Simulation summary

AgGa2PSe2 in I-4m2 / PBEsol / E<sub>form</sub> -0.4 eV atom⁻¹
Sr4AuIn3 in Pmm2 / r2SCAN+rVV10 / E<sub>form</sub> -0.6 eV atom⁻¹
Ba2OsP2 in I4/mmm / r2SCAN (remark: doubtful: it includes the strain energy of another functional's geometry) / E<sub>form</sub> -0.5 eV atom⁻¹
Ti3Sb in Cmcm / HSE06 / E<sub>form</sub> -0.4 eV atom⁻¹
pyrochlore La<sub>2</sub>Zr<sub>2</sub>O<sub>7</sub> / SevenNet-l3i5 (machine-learned potential) / E<sub>form</sub> -3.5 eV atom⁻¹; vs lab value: formation enthalpy -4102 kJ/mol (powder, 298 K, high-temperature oxide melt drop solution calorimetry)
Sc4TiNi5 in P4/mmm / PBEsol / E<sub>form</sub> -0.5 eV atom⁻¹
Pd<sub>3</sub>Pt<sub>2</sub>Ni<sub>3</sub> in R3m, No. 160, FM spin arrangement / r2SCAN / E<sub>form</sub> -0.1 eV atom⁻¹
Fe<sub>7</sub>InN<sub>2</sub> in P4/mmm, No. 123 / WC / E<sub>form</sub> -0.1 eV atom⁻¹